Simulation summary

hexagonal RuAl (P-6m2), keeping the RuIr lattice | SevenNet-l3i5 (machine-learned potential) | softest optical mode frequency at q = 0 (negative if unstable): 161.2 cm-1
trigonal ordered GaP0.5As0.5 (P3m1), under 4.5 GPa pressure | GFN1-xTB (tight binding) | softest optical mode frequency at q = 0 (negative if unstable): 52.61 cm-1
tetragonal ordered Mg0.5Zn0.5O (P-4m2), biaxially strained by +1.2% in the (100) plane | PET-MAD-S 1.6+D3(BJ) (machine-learned potential) | softest optical mode frequency at q = 0 (negative if unstable): 185.3 cm-1
orthorhombic Fe2Co3Ni3 (Fmmm) | PET-OMat-S (machine-learned potential) | softest optical mode frequency at q = 0 (negative if unstable): 110.7 cm-1
trigonal GaAl2BN4 (P3m1) | SevenNet-0 (machine-learned potential) | softest optical mode frequency at q = 0 (negative if unstable): 111.7 cm-1
trigonal HfSSe (P3m1), biaxially strained by -1.5% in the (0001) plane | rev-vdW-DF2 | softest optical mode frequency at q = 0 (negative if unstable): 105.7 cm-1
orthorhombic CsPbSnF5 (Fmmm) | DFT (LDA) | softest optical mode frequency at q = 0 (negative if unstable): -75.93 cm-1
cristobalite-type BPO4, (001) in-plane biaxial strain of -3%, no out-of-plane cell relaxation | DFT-PBE | softest optical mode frequency at q = 0 (negative if unstable): 238.9 cm-1 | ε∞ (isotropic average): 2.665 | static refractive index n(0) averaged over directions: 1.632 | birefringence Δn (ne − no): 0.013; vs measured: unstrained BPO4 (I-4): size of the birefringence 0.0052 (at 1014 nm); unstrained BPO4 (high-cristobalite type, I-4): refractive index 1.597 (at 589 nm, mean index); unstrained BPO4 (tetragonal I-4): electronic permittivity 2.7 (single crystal, in the basal plane, 300 K, FTIR reflectivity)
Na2O (Pn-3m) | RPBE | softest optical mode frequency at q = 0 (negative if unstable): 15.21 cm-1
tetragonal LiBiTa2N4 (I-4m2) | PET-MAD-S 1.6 (machine-learned potential) | softest optical mode frequency at q = 0 (negative if unstable): -101.4 cm-1
tetragonal KIn2CSb (P4mm) | DFT-PBE | softest optical mode frequency at q = 0 (negative if unstable): 52.70 cm-1
Ni3Ga (Pm-3m) | DFT-PBEsol | softest optical mode frequency at q = 0 (negative if unstable): 180.8 cm-1